Computed values

- ScNbGa2Sb2 in Pm: MACE-MPA-0 (machine-learned potential) volume 20.0 Å³/atom
- Ni2AsSb in P-6m2: PBEsol volume 15.4 Å³/atom
- Bi2InSbTe6 in Cm: LDA volume 31.8 Å³/atom
- SiC3 in Imm2: PET-OMat-S (machine-learned potential) volume 8.2 Å³/atom
- In3PAsSb in Imm2: r²SCAN volume 29.6 Å³/atom
- InAl3P4 in I-42m: PET-OMAD-S (machine-learned potential) volume 21.6 Å³/atom
- orthorhombic MoGe2: PET-MAD-S 1.6 (machine-learned potential) volume 15.6 Å³/atom; vs experimental value: volume 15.65 Å³/atom (diffraction)
- LaGeSn in I-4m2: PBE volume 27.8 Å³/atom
- FeCuCo2Mn2Ni2 in P4mm: PBE volume 11.7 Å³/atom
- MgZn3O4 in R3m: r²SCAN volume 11.8 Å³/atom
- In2Ga2AsN3 in Pm: PET-MAD-S 1.6 (machine-learned potential) volume 15.8 Å³/atom
- Ca2ScVO6 in I4/m: PBE volume 11.7 Å³/atom